{"compound": "WMoSe4", "space_group": "Pmma", "system": "+0.5% biaxial strain in the (001) plane", "method": "HSE06@PBE", "computed bandgap [eV]": 1.2, "expt.": "Mo0.5W0.5Se2 (monolayer, P63/mmc): optical gap 1.63 eV (monolayer, 12 K, photoluminescence)"}
{"compound": "HfGeSiO6", "space_group": "P2", "method": "PBEsol", "V/N [Å3/atom]": 18}
{"compound": "FeCo2Ni", "space_group": "P4/mmm", "system": "lattice parameters set to FePt2Ni values", "method": "r²SCAN", "remark": "doubtful", "mean magnitude of the group velocity on the Fermi surface [10⁵ m/s]": 3.056}
{"compound": "c-silicon", "method": "r2SCAN+rVV10", "B0 [GPa]": 99, "expt.": "bulk modulus 98 GPa (isothermal)"}
{"compound": "lead hafnate", "space_group": "Pm-3m", "system": "lattice parameters set to PbTiO3 values", "method": "LDA", "hole eff. mass (directional harmonic avg.) [m₀]": 0.404}
{"compound": "Sn3GeO8", "space_group": "C2/m", "system": "+3% biaxial strain parallel to (001)", "method": "PBEsol", "unit cell dimension a [angstrom]": 9.591, "cell length b [angstrom]": 6.466, "length of lattice vector c [angstrom]": 4.538, "mass density [g cm⁻³]": 6.571, "nearest-neighbor distance averaged over all atoms [angstrom]": 1.985, "minimum first-shell coordination distance d_min of Ge [angstrom]": 1.935}
{"compound": "Zr3C", "space_group": "P6_322", "method": "LDA", "remark": "without LO-TO splitting", "ω_max(Γ) [cm⁻¹]": 553}
{"compound": "MgZnO2", "space_group": "P-6m2", "method": "PBEsol", "softest optical mode frequency at q = 0 (negative if unstable) [cm⁻¹]": 197.2, "average ε∞": 3.921, "long-wavelength refractive index n∞ averaged over polarisation directions": 1.980}